First-principles data

Task: estimate the PBE result for ordered Mg0.5Zn0.5 (#194) (under uniaxial strain of +1.2% in the [0001] direction).
Answer: volume 18.3 Å³ per atom

Q: What does LAK give for HgNiO2 (#166) (remark: doubtful: it includes the strain energy of another functional's geometry)?
A: The formation energy is -0.72 eV per atom.

Q: What does LDA give for 2H β-gallium selenide?
A: The volume is 23.5 Å³ per atom.
Experiment gives GaSe (P63/mmc) a volume of 24.24 Å³/atom (diffraction).

Q: What does r2SCAN give for kappa-alumina (under biaxial strain of -2.4% in the (010) plane)?
A: The energy relative to the unstrained cell is 14.16 meV/atom and the mean in-plane stress, positive in tension is -10.40 GPa.

Q: What does rigid-ion Morse (force field) give for ordered Mg0.5Zn0.5O (#8) (44% unlike-species pairs, Cm ordering)?
A: The volume is 11.8 Å³ per atom.

Task: estimate the PET-OMAD-S (machine-learned potential) result for InGa4AlSb6 (#8).
Answer: volume 29.6 Å³ per atom

Q: What does PBEsol give for Zr2Ti3N5 (R-3m) (at 3 GPa)?
A: The change in volume is -1.047 %.

Task: estimate the PET-OMat-S (machine-learned potential) result for Cu2PbZrSe4 (#6).
Answer: formation energy -0.63 eV per atom

Task: estimate the r2SCANh result for CrSnTe3 (R-3).
Answer: calculated band gap 0.46 eV

Task: estimate the AM05 result for sodium thiophosphate (#114) (external pressure of 1.5 GPa).
Answer: calculated band gap 2.00 eV
In the lab, Na3PS4 (P-421c) at ambient pressure shows a band gap of 4.05 eV (powder, UV-vis diffuse reflectance).

Task: estimate the r2SCAN result for La2LuAl3O9 (#65).
Answer: longest distance from Al to its first shell of neighbours 1.894 Å

Q: What does r2SCAN+rVV10 give for GeIn2Te4 (#160)?
A: The calculated band gap is 0.00 eV.

Q: What does GLLB-SC give for Pb2SeTe (P4mm) (+0.5% uniaxial strain along [001])?
A: The calculated smallest direct gap is 1.082 eV.
Experiment gives unstrained PbSe0.5Te0.5 (alloy, Fm-3m) a band gap of 0.3 eV (300 K, optical gap).

Q: What does PBEsol give for Ba2PTaO6 (P4/mmm)?
A: The density of states within about 0.2 eV of the Fermi level is 0.055 states/eV per atom.

Task: estimate the r2SCAN result for cubic calcium ruthenium trioxide (remark: doubtful).
Answer: largest spin moment on one atom 1.146 μB

Q: What does GFN1-xTB (tight binding) give for In2GaP3 (P3m1) (+1% biaxial strain in the (0001) plane)?
A: The volume is 25.2 Å³ per atom.